{"formula": "PbNb2GaSb2", "sg": "#115", "case": "in the GeNb2GaSb2 lattice", "xc": "DFT-PBEsol", "N(E) within ~0.2 eV of E_F [states/eV per atom]": 0.356}
{"formula": "MnFe2CuN", "sg": "#123", "xc": "DFT (LDA)", "remark": "doubtful: it includes the strain energy of another functional's geometry", "ΔE_f [eV atom⁻¹]": -0.09}
{"formula": "HgZn4SeTe4", "sg": "Cm", "xc": "DSH", "theoretical band gap E_g [eV]": 1.60}
{"formula": "La3RhZn2", "sg": "#123", "xc": "DFT (LDA)", "theoretical band gap E_g [eV]": 0.00}
{"formula": "CrRu2In", "sg": "#166", "xc": "DFT-HSE06", "remark": "not the ground state", "magnetic moment per atom [μB per atom]": 0.13}
{"formula": "NiAgCu3", "sg": "#44", "xc": "DFT-r2SCAN", "lowest ω_opt(Γ) (< 0 if imaginary) [cm-1]": 103.6}
{"formula": "Au8MnCu3", "sg": "C2/m", "xc": "DFT-PBEsol", "N(E) within ~0.4 eV of E_F [states/eV per atom]": 0.349, "spin polarisation near the Fermi level [%]": -14.47, "isotropic shear modulus μ (Hill approximation) [GPa]": 36.62, "Hill-averaged Young's modulus [GPa]": 102.3, "ω_max(Γ) of the simulation cell [cm-1]": 227.4, "largest local spin magnetic moment μ_spin [μ_B]": 3.917}
{"formula": "ZrTiMo2Si2", "sg": "P4mm", "xc": "DFT-PBEsol", "lowest ω_opt(Γ) (< 0 if imaginary) [cm-1]": 133.8}
{"formula": "In3Al2P4N", "sg": "#44", "xc": "DFT-PBEsol", "mean atomic volume [Å3/atom]": 20.8}
{"formula": "AsF3", "sg": "#33", "case": "at a pressure of 1.5 GPa", "xc": "r²SCAN+D3(BJ)", "mean atomic volume [Å3/atom]": 14.2}
{"formula": "InBSb2", "sg": "#115", "xc": "TM", "ΔE_f [eV atom⁻¹]": 0.42}
{"formula": "Pt2Si3", "sg": "#194", "xc": "rMS-RPBEl", "N(E) within ~0.2 eV of E_F [states/eV per atom]": 0.274}
{"formula": "AcSCl", "sg": "#216", "case": "biaxial ε_∥ = -1%, (111) plane", "xc": "PET-OMat-S (machine-learned potential)", "mean atomic volume [Å3/atom]": 29.1}
{"formula": "BaS3", "sg": "#41", "xc": "DFT-r2SCAN", "mass per unit volume [g/cc]": 3.388, "average nearest-neighbor distance [Å]": 2.343, "lattice parameter along the a axis [Å]": 7.044, "b-axis length [Å]": 8.630, "lattice constant c [Å]": 7.531, "average distance from the Ba site to its 9 nearest neighbors [Å]": 3.305, "expt.": "BaS3 (P-421m): density 3.94 g/cm³"}
{"formula": "In3GaSe6", "sg": "#146", "case": "in the In3GaS6 lattice", "xc": "DFT-HSE06", "theoretical band gap E_g [eV]": 1.06}
{"formula": "AlBAs2", "sg": "#115", "case": "biaxial ε_∥ = -1.5%, (001) plane", "xc": "DFT-PBEsol", "strain energy E_s [meV per atom]": 4.523, "mean biaxial stress (tension positive) [GPa]": -2.764}
{"formula": "LaYTa2O8", "sg": "#5", "xc": "PBE0-1/3", "theoretical band gap E_g [eV]": 7.29}
{"formula": "LuOF", "sg": "#14", "xc": "DFT-HSE06", "mean atomic volume [Å3/atom]": 13.5}
{"formula": "In4Br3Cl", "sg": "Cm", "xc": "DFT-r2SCAN", "polycrystalline longitudinal elastic wave velocity v_l [km s⁻¹]": 2.252, "transverse wave speed c_T in a polycrystalline solid [km s⁻¹]": 1.235, "Debye temperature from elastic wave velocities [K]": 129.2}
{"formula": "Ti2NbIr", "sg": "#131", "xc": "DFT-PBEsol", "mean atomic volume [Å3/atom]": 15.7}
{"formula": "bcc K", "case": "(001) biaxial strain, ε_∥ = +2%, ε_⊥ = 0", "xc": "HISS", "N(E) within ~0.2 eV of E_F [states/eV per atom]": 0.683, "mean Fermi speed [10⁵ m/s]": 9.357}
{"formula": "w-BN", "sg": "P63mc", "case": "+1% biaxial strain in the (11-20) plane", "xc": "revM11", "theoretical lowest direct bandgap [eV]": 15.37, "expt.": "BN (hexagonal (layered), P63/mmc): smallest direct gap 6.42 eV (film, 300 K, photocurrent excitation spectroscopy)"}
{"formula": "beta-Si3N4", "xc": "DFT-r2SCAN", "remark": "without LO-TO splitting", "highest Γ-point phonon frequency [cm-1]": 1069, "expt.": "highest zone-centre phonon 1047 cm⁻¹ (Raman)"}
{"formula": "Co2ZrGe2", "sg": "#139", "xc": "DFT-PBEsol", "lowest ω_opt(Γ) (< 0 if imaginary) [cm-1]": 143.6}
{"formula": "Na2TlNbO4", "sg": "#121", "case": "biaxial ε_∥ = -2%, (001) plane", "xc": "DFT-r2SCAN", "lowest ω_opt(Γ) (< 0 if imaginary) [cm-1]": 30.18, "mean clamped-ion dielectric constant": 3.623, "directionally averaged long-wavelength refractive index": 1.903, "optical anisotropy Δn (n_e − n_o)": -0.063}
{"formula": "B2PSb", "sg": "#160", "case": "uniaxial strain ε = -1% along [11-20]", "xc": "M11-L", "theoretical lowest direct bandgap [eV]": 1.057}
{"formula": "Ni2ZrGe2", "sg": "#139", "xc": "MACE-MPA-0 (machine-learned potential)", "mean atomic volume [Å3/atom]": 14.8}
{"formula": "MoAgPt", "sg": "#107", "xc": "DFT-PBEsol", "lowest ω_opt(Γ) (< 0 if imaginary) [cm-1]": 104.1, "phonon contribution to the basal-plane electrical resistivity at 300 K [micro-ohm cm]": 14.80, "c-axis resistivity due to electron-phonon scattering at 300 K [micro-ohm cm]": 17.21, "λ_ep": 0.418, "electronic mean free path at T = 300 K [nm]": 8.109}
{"formula": "BaSrPdSi", "sg": "#160", "xc": "optB86b-vdW", "ΔE_f [eV atom⁻¹]": -0.56}
{"formula": "alpha-GeTe", "xc": "PBE0", "theoretical band gap E_g [eV]": 1.37, "expt.": "optical gap 0.8 eV (crystalline, approximate absorption edge, probably Burstein-shifted above the true gap)"}
{"formula": "Ca4AlGa3O10", "sg": "#42", "xc": "DFT-r2SCAN", "remark": "without LO-TO splitting", "highest Γ-point phonon frequency [cm-1]": 795}
{"formula": "Cu2CdSnS2Te2", "sg": "#42", "xc": "DFT-PBEsol", "mean atomic volume [Å3/atom]": 24.8}